Formula	Space group	Case	measured	Theory	Remark	Result
Zr₃SiSe	Cmcm, #63	-	-	GGA-PBEsol	-	E_f -0.92 eV atom⁻¹
Fe2PtPd	P4/mmm	-	-	HISS	doubtful: it relaxed to a cell whose proportions differ from the given one's by over 8%	DOS within ~0.2 eV of EF 0.284 states/eV per atom; degree of spin polarisation around EF -47.19 %; largest atomic spin magnetic moment 3.585 μB
Ba₂MgP₂	Cmc2₁, #36	-	-	GGA-PBEsol	-	V/N 29.4 Å^3/atom
Bi3GaSe6	R3m	-	-	DD-r2SCANH+SOC	doubtful: the k-points may have missed a band edge, or a crossing of bands	computed minimum direct band gap 0.379 eV
Ga₂Hf₂O₇	C2/m, #12	-	-	HSE	-	V/N 12.5 Å^3/atom
chalcopyrite ZnSiN₂	-	-	-	HISS	-	electron effective mass 0.36 mₑ
SrAg₂GaSi	I4mm, #107	-	-	HSE	-	DOS within ~0.2 eV of EF 0.318 states/eV per atom
ordered Ga₀.₂Al₀.₈N	I-4, #82	pressure: 10 GPa	-	PET-MAD-S 1.6 (machine-learned potential)	-	V/N 10.1 Å^3/atom
La₂YO₃	P-3m1, #164	+2.4% (0001) biaxial strain, out-of-plane dimension fixed	-	rSCAN	-	computed band gap 0.00 eV
SrCa₂Zn₂Ga₂	R-3m, #166	-	-	r²SCAN	-	DOS within ~0.2 eV of EF 0.348 states/eV per atom
ordered Cs₀.₅Li₀.₅AgTe	P-3m1, #164	-	-	GGA-PBEsol	doubtful: the cell is unstable against strain in DFT	elastic stiffness c11 57.10 GPa; elastic stiffness c12 31.79 GPa; elastic stiffness c13 14.81 GPa; elastic stiffness c33 47.42 GPa; elastic stiffness c44 -18.96 GPa
V2Sn	I4/mmm	-2% biaxial strain in the (100) plane	-	PET-OMat-S (machine-learned potential)	-	V/N 15.7 Å^3/atom
wolframite-type MgWO₄	P2/c, #13	-	refractive index = 2.2027 (at 633 nm, greatest principal value, prism coupler)	r2SCAN+D3(BJ)	-	lowest zone-center optical phonon frequency (negative if imaginary) 100.1 cm^-1; average electronic part of the relative permittivity 4.114; zero-frequency electronic refractive index (directional average) 2.028
Ti₃N₂	R3m, #160	constrained to the Hf₃N₂ lattice	-	r²SCAN	doubtful: two programs disagree under PBEsol	in-plane Drude plasma frequency 2.344 eV; intraband plasma energy for polarisation parallel to the c axis 2.344 eV; in-plane ρλ product 20.51 10⁻¹⁶ Ω m²; c-axis resistivity–mean free path product 17.91 10⁻¹⁶ Ω m²
Co₅NiAl₂	I4/mmm, #139	-	-	HSE	-	magnetic moment per atom 1.05 μB per atom
ordered In₀.₈Al₀.₂P	I-4m2, #119	-	-	r²SCAN	-	a-axis lattice constant 4.113 Å; unit-cell parameter c 29.10 Å; volumetric mass density 4.326 g/cm³; mean nearest-neighbour distance 2.505 Å